First-principles data

Compound	Symmetry	Case	experimental value	Theory	Remark	Result
chalcopyrite InCuSe2	-	-	volume 24.30 Å³/atom (293 K, diffraction)	RPBE	-	volume 27.5 Å3/atom
WMoS2Se2	Cm	-	WMoS2Se2 (alloy, P63/mmc): optical gap 1.74 eV (nanostructure, UV-Vis absorbance)	PBE+D3(BJ)	-	theoretical band gap Eg 0.76 eV
Mg3Zn2O5	Immm	-	-	MACE-MPA-0 (machine-learned potential)	-	G_Hill 84.32 GPa; VRH Young's modulus 215.0 GPa
trigonal Na3ClI2	P-3m1, no. 164	biaxially strained by +3% in the (0001) plane, cell otherwise fixed	-	GW (G0W0@LDA)	-	theoretical lowest direct bandgap 5.230 eV
cinnabar HgTe	-	(0001) in-plane biaxial strain of +0.5%	-	DFT (PBE)	-	out-of-plane strain ε⊥ for the (0001) orientation -0.203 %
orthorhombic MgCaF4	Pmn2_1, no. 31	-	-	HSE06@PBE	-	theoretical lowest direct bandgap 8.550 eV
CdAs2O6	P-31m	-	-	DFT (PBEsol)	-	bulk modulus B0 145 GPa
orthorhombic Zr4GeO10	Immm, no. 71	-	-	r2SCAN meta-GGA	doubtful	harmonic average of the effective mass of holes over crystal directions 0.925 m_e
Ga3PAsSb	Cm	-	-	DFT-LDA	-	theoretical lowest direct bandgap 0.247 eV
ScGaO3	R3c	on the lattice of ScAlO3	-	DFT (PBEsol)	-	G_Hill 84.97 GPa; VRH Young's modulus 229.7 GPa; C11 423.7 GPa; C12 257.6 GPa; C13 186.5 GPa
GeSc2Se2Te2	I-4m2	-	-	r2SCAN meta-GGA	-	lattice parameter along the a axis 5.672 Å; lattice constant c 11.58 Å; mass density 5.133 g/cm³; ⟨dNN⟩ 2.797 Å; minimum first-shell distance around Se 2.743 Å; largest Se–ligand distance in the first coordination shell 2.840 Å
tetragonal Ga2Te5	I4/m, no. 87	-	a = 7.913, c = 6.848 Å (X-ray diffraction), density 5.85 g/cm³ (tetragonal, single crystal, directly measured density)	DFT (PBE)	-	lattice parameter along the a axis 8.205 Å; lattice constant c 6.971 Å; mass density 5.502 g/cm³; ⟨dNN⟩ 2.734 Å
trigonal MoW3S6Se2	P3m1, no. 156	under uniaxial strain of +1.5% in the [11-20] direction	-	MACE-MPA-0+D3(BJ) (machine-learned potential)	-	volume 18.7 Å3/atom
rhombohedral Al4PAs2Sb	R3m, no. 160	-	-	vdW-DF-cx	-	theoretical lowest direct bandgap 0.833 eV
half-Heusler LiInSn	F-43m	-	-	DFT (PBEsol)	doubtful	N(E) within ~0.2 eV of EF 0.063 states/eV per atom
CdSn2ZnO4	P4mm	-	-	PBE+D3(BJ)	-	formation energy -1.14 eV atom⁻¹
monoclinic ordered Zr0.25Ti0.75O2	C2/m, no. 12	biaxially strained by +2% in the (001) plane, cell otherwise fixed	-	DFT (PBE)	-	theoretical lowest direct bandgap 1.853 eV
orthorhombic ordered Hf0.25Ti0.75O2	Immm, no. 71	(001) in-plane biaxial strain of +2.25%	-	GLLB-SC	-	theoretical band gap Eg 3.87 eV
CuCdZn2O4	Pm	-	-	MACE-MPA-0 (machine-learned potential)	-	G_Hill 25.56 GPa; VRH Young's modulus 71.23 GPa; isotropic Poisson ratio (VRH) 0.394; polycrystalline P-wave velocity 5.011 km/s; polycrystalline shear wave velocity 2.098 km/s; Debye temperature (elastic) 298.5 K
orthorhombic VTa3O10	Pmm2, no. 25	-	-	DFT (PBE)	-	theoretical lowest direct bandgap 1.573 eV
SrMgFeH6	F-43m	-	-	DFT (PBEsol)	-	G_Hill 22.60 GPa; VRH Young's modulus 60.68 GPa; C11 135.7 GPa; C12 28.39 GPa; C44 11.54 GPa
Zr3TiO8	I-42m	-	-	DFT (PBEsol)	-	lowest optical phonon frequency at Γ (imaginary shown as negative) 97.85 cm^-1; relative permittivity εr (electronic contribution, averaged over directions) 5.796; n∞ (orientational average) 2.408; double refraction (ne − no) -0.147
B3P2As	Cm	-	-	DFT-LDA	-	conduction-band effective mass 0.33 m_e
orthorhombic CoSc3B2C2	Imm2, no. 44	(010) in-plane biaxial strain of -1%	-	PET-OMat-S (machine-learned potential)	-	volume 11.8 Å3/atom
orthorhombic Cu5AgSb2	Amm2, no. 38	(001) in-plane biaxial strain of -1%	-	PET-OMat-S (machine-learned potential)	-	strain energy 0.717 meV/atom; half-trace of the in-plane stress tensor (compression negative) -0.796 GPa
orthorhombic PbZrSrBaO6	Pmm2, no. 25	-	-	DFT (PBE)	doubtful	harmonic average of the effective mass of holes over crystal directions 1.362 m_e
tetragonal SnMnLi2S4	I-42m, no. 121	-	-	DFT (PBEsol)	-	total magnetic moment per atom 0.62 μB/atom
Ga4AsSb3	R3m	on the lattice of In4AsSb3	unstrained GaAs0.25Sb0.75 (alloy, F-43m): band gap 0.68 eV (polycrystal, 300 K, optical)	LAK	-	theoretical band gap Eg 0.00 eV
HfZr3N4	R-3m	-	-	AM05	doubtful: it includes the strain energy of another functional's geometry	formation energy -2.06 eV atom⁻¹
tetragonal Sn3CGe2	I-4m2, no. 119	-	-	PET-OMAD-S (machine-learned potential)	without LO-TO splitting	ω_max(Γ) 454 cm^-1
InGaAs2	P3m1	-3% biaxial strain in the (10-10) plane	-	DFT (PBE)	-	lowest optical phonon frequency at Γ (imaginary shown as negative) 38.70 cm^-1
tetragonal NbP	I4_1md, no. 109	(110) in-plane biaxial strain of +1.5%	-	AM05	-	strain energy 9.478 meV/atom; half-trace of the in-plane stress tensor (compression negative) 6.496 GPa